Computed values

## titanium trialuminide (TiAl₃) [Pmm2]
GGA-PBEsol results
transverse speed of sound in a polycrystal: 4.466 km/s
elastic Debye temperature: 586.2 K
lab value: TiAl3 (I4/mmm): Debye temperature 681 K (single crystal, 295 K, from elastic constants, ultrasonic velocities)

## CdZnPBr [R3m]
rev-vdW-DF2 results
density: 5.326 g/cm³
mean distance to the nearest neighbour: 2.608 Å
lattice constant a: 3.937 Å
lattice constant c: 20.11 Å
mean distance from the Cd site to its 9 nearest neighbours: 2.987 Å

## lead(II) oxide (PbO) [P4/nmm], constrained to the SnO lattice
rev-vdW-DF2 results
highest zone-centre vibration of the computed cell: 473.1 cm⁻¹

## Ga₂PN [P4̄m2], P4̄m2 ordered phase
HSE results
calculated band gap: 0.33 eV

## SrSc₂SnO₆ (strontium scandium tin oxide) [R32]
GGA-PBEsol results
remark: doubtful
hole mass (harmonic mean over directions): 1.540 m_e

## AlGa₂N₃ (aluminum gallium nitride) [Cc], -1.5% [100] uniaxial strain, lateral dimensions fixed
GGA-PBEsol results
electron effective mass: 0.22 electron masses

## PbAl₂HfO₆ (lead aluminum hafnium oxide) [I4̄2m], 10 GPa
GGA-PBEsol results
volume: 9.9 Å³ per atom

## NbTa [Cmmm]
RPBE results
volume: 18.5 Å³ per atom

## Fe-Co-Ni compound FeCoNi₂ [F4̄3m]
r²SCAN results
formation energy: -0.03 eV per atom

## barium disulfide (BaS₂) [C2/c], sheared by +6.75% between the [100] and [010] axes
GGA-PBE results
lowest optical phonon at the zone centre (negative if imaginary): 64.48 cm⁻¹

## delafossite CuRhO₂, +1.6% [11̄00] uniaxial strain, lateral dimensions fixed
r²SCAN results
mean distance to the nearest neighbour: 1.894 Å
shortest distance from Cu to its first shell of neighbours: 1.839 Å
longest distance from Cu to its first shell of neighbours: 1.839 Å

## HfZrN2 [P3m1]
PET-OMat-S (machine-learned potential) results
shear modulus (Hill average): 133.2 GPa
Young's modulus (Hill average): 337.8 GPa
highest zone-centre vibration of the computed cell: 513.8 cm⁻¹
energy relative to the P-3m1 order: -5.259 meV/atom
Poisson's ratio (Hill average): 0.268
longitudinal speed of sound in a polycrystal: 6.362 km/s

## BaPb₂As₂O₈ [P1], biaxially strained by -2% in the (010) plane
GGA-PBE results
volume: 16.2 Å³ per atom

## SbB₅N₆ [P6̄m2], constrained to the AlB₅N₆ lattice
PBE+D3(BJ) results
mean distance to the nearest neighbour: 1.527 Å
mean distance from the Sb site to its 3 nearest neighbours: 1.527 Å

## In₂SbAs [P4̄m2], +3% [001] uniaxial strain
r²SCAN results
remark: without LO-TO splitting
highest zone-center phonon: 203 cm⁻¹

## rock-salt tantalum carbide [Fm3̄m]
RPBE results
volume: 11.4 Å³ per atom
lab value: volume 11.04 Å³/atom (diffraction)